At the r²SCAN level, MgTaNbO6 [No. 113] (ε_biax = +3% in the (100) plane, all other strains zero) (remark: doubtful) shows an electron effective mass m* of 1.81 m0.

At the TPSS level, ordered RuP0.5As0.5 [No. 26] (shear strain of +4.5% between the [010] and [001] directions) shows an electronic density of states near the Fermi level (within about 0.2 eV) of 0.537 states/eV per atom.

At the rVV10 level, B2 YIr [No. 221] shows a volume of 20.7 Å3/atom. Measurements on it find a volume of 19.65 Å³/atom (diffraction).

At the LDA level, Sb2AlP3 [No. 164] shows an electronic density of states near the Fermi level (within about 0.2 eV) of 0.351 states/eV per atom.